Al2InGa3N6 [C2/m] by r2SCAN+D3(BJ) -> mean atomic volume 9 Å3/atom
GeC [P-6m2] by DFT (PBEsol) -> computed E_gap 0.5 eV
SnS2, Br substituting for S in a sheet, 1 out of 24 by DFT (r2SCAN) -> workfunction 5.3 eV
In2GaSb3 [Imm2], (0 1 0)-oriented surface, 13.5 Å thick layer by PBE+D3 -> EA 4.1 eV
InGa2N3 [Cmc21] by DFT (PBEsol) -> hole effective mass (harmonic mean over directions) 0.307 m_e, max. Γ phonon freq. (computed cell) 652.0 cm-1
HfZr4CN4 [C2/m], neutral vacancy on the N sublattice (next to 3 Hf and 3 Zr), simulation box of 30 atoms by DFT (LDA) -> mean outward relaxation of the nearest neighbours around the defect 0.071 Å, maximum atomic displacement in the host lattice 0.076 Å
zinc-blende ZnS, (1 1 0)-oriented surface, 7.7 Å thick layer by DFT (PBE) -> EA 3.7 eV; vs experimental value: electron affinity 3.8 eV ((110) face, photoemission ionisation energy minus band gap)
beta-TaNO [P21/c], (0 0 1)-oriented surface, 7.6 Å thick layer by HSE06@PBE -> valence band maximum below the vacuum level 7.6 eV
ordered Ga0.25Al0.75N [P3m1], (11-20)-oriented surface, 6.3 Å thick layer by PBE+D3 -> EA 3.4 eV
HfSiC2 [P63mc] by DFT (PBEsol) -> mean atomic volume 13 Å3/atom
Ti3F6Br5Cl [C2] by r2SCAN+D3(BJ)-ATM -> formation energy -2.6 eV per atom
InGaN2 [P3m1], (11-20) surface, 10.1 Å film by HSE06@PBE -> computed min. direct gap 1.664 eV; vs experimental value: In0.5Ga0.5N (alloy, wurtzite, P63mc): band gap 1.75 eV (film, 295 K, optical absorption)
Cd2SiMoO7 [Cm], neutral vacancy on the O sublattice (site 4 of 5), simulation box of 33 atoms by DFT (PBEsol) -> computed widest gap in the density of states around EF 1.273 eV, computed E_gap (HOMO-LUMO) 0.756 eV
RuNiSi2 [Pmn21] by LAK (remark: doubtful: it includes the strain energy of another functional's geometry) -> formation energy -0.5 eV per atom
Mn2Fe3Pt3Ni4 [Pm] by DFT (r2SCAN) (remark: doubtful: it includes the strain energy of another functional's geometry) -> formation energy -0.2 eV per atom
Mg3ZnO4 [P3m1], (11-20) surface, 6.6 Å film by DFT (PBE) -> surface energy per unit area 1.2 J/m2
ordered MgAl0.5In0.5 [P2/m] by DFT (PBEsol) -> incompressibility 50 GPa
InSb, (110) thin film, thickness of about 9 Å, with substitution of the outermost Sb by P by DFT (r2SCAN) -> valence band maximum below the vacuum level 5.1 eV
Pt5SSe7Te2 [Cm] by r2SCAN+rVV10 (remark: doubtful: it includes the strain energy of another functional's geometry) -> formation energy -0.4 eV per atom
SrInAl2Sb [P3m1], (11-20)-oriented surface, 9.0 Å thick layer by DFT (PBE) (remark: doubtful) -> near-Fermi-level density of states (DOS, window half-width ≈ 0.2 eV) 0.309 states/eV per atom
PtAg3 [Pm-3m], (1 1 1)-oriented surface, 4.6 Å thick layer by DFT (PBEsol) (remark: doubtful) -> near-Fermi-level density of states (DOS, window half-width ≈ 0.2 eV) 0.369 states/eV per atom
rock-salt NbC [Fm-3m], neutral N interstitial, 32-atom cell by DFT (PBE) -> maximum atomic displacement in the host lattice 0.223 Å
TiSiN2O [Cc], (0 1 0)-oriented surface, 5.8 Å thick layer by DFT (PBEsol) -> surface energy per unit area 1.6 J/m2
ordered Cd0.5Hg0.5S0.75Se0.25 [R3m], neutral Se-on-S antisite (site 2 of 3), simulation box of 32 atoms by DFT (PBE) -> mean outward relaxation of the nearest neighbours around the defect 0.077 Å, maximum atomic displacement in the host lattice 0.084 Å
ordered Hf0.5Ti0.5Si [Pmn21], Al substituting for Si (next to 3 Hf, 2 Si and 4 Ti), 1 out of 16 by DFT (PBEsol) -> substitution energy 1.0 eV
rock-salt PbS, (0 0 1)-oriented surface, 14.6 Å thick layer by DFT (PBE) (remark: doubtful: it includes the strain energy of another functional's geometry) -> surface energy per unit area 0.2 J/m2
Cs2TeCl6 [Fm-3m], (1 1 1)-oriented surface, 17.4 Å thick layer by DFT (PBEsol) -> EA 3.8 eV
WS2, P substituting for S in a sheet, 1 out of 24 by DFT (PBEsol) (remark: doubtful) -> workfunction 5.8 eV
Cd2HgSTe2 [Imm2], (0 1 0)-oriented surface, 6.7 Å thick layer by DFT (r2SCAN) -> valence band maximum below the vacuum level 5.4 eV
TiW2 [Fmmm] by DFT (PBE) -> near-Fermi-level density of states (DOS, window half-width ≈ 0.2 eV) 1.006 states/eV per atom, average vF 4.438 10⁵ m/s
Ag, (111) thin film, ~9 Å thick by DFT (PBE) -> workfunction 4.5 eV
CdHfO3 [Cm], neutral H interstitial defect, simulation box of 30 atoms by DFT (PBE) -> maximum atomic displacement in the host lattice 0.719 Å